Simulation summary

## TiPN3 (Amm2)
r2SCAN results
electron effective mass: 0.92 mₑ

## BiAg2RbBr6 (R3)
r2SCAN+rVV10 shifted to the HSE06 gap results
long-wavelength refractive index: 2.08
high-frequency dielectric constant: 4.33
real part of the complex refractive index at 589 nm: 2.18
optical anisotropy Δn in the long-wavelength limit: 0.013
birefringence at 589 nm: 0.019
νd: 15

## Cu6Ca3Si2 (Im-3m)
r2SCAN results
elastic modulus c11: 136 GPa
elastic modulus c12: 53.6 GPa
elastic modulus c44: 49.6 GPa

## In3RuSc4 (P4/mmm)
r2SCAN results
heat of formation: -0.60 eV/atom

## Ti4Sb (Imma)
r2SCAN results
shortest Ti–Ti distance: 2.66 Å
dNN(Ti–Sb): 2.79 Å

## GaTe (R-3m)
r2SCAN+rVV10 results
compression modulus: 26 GPa
lab value: GaTe (C2/m): bulk modulus 30 GPa (lattice constants under pressure)

## YAgTe2 (R-3m)
r2SCAN+rVV10 results
dNN(Ag–Te): 2.61 Å
dNN(Y–Te): 3.07 Å

## FeNi15Ge4 (P4/mmm)
r2SCAN results
plasma energy: 1.96 eV
root-mean-square Fermi velocity: 1.89 ×10⁵ m/s
λ × ρ0: 31.0 ×10⁻¹⁶ Ω m²
lowest plasma frequency ωp: 1.34 eV
max. plasma freq.: 2.21 eV
ρλ along the most favorable axis: 25.2 ×10⁻¹⁶ Ω m²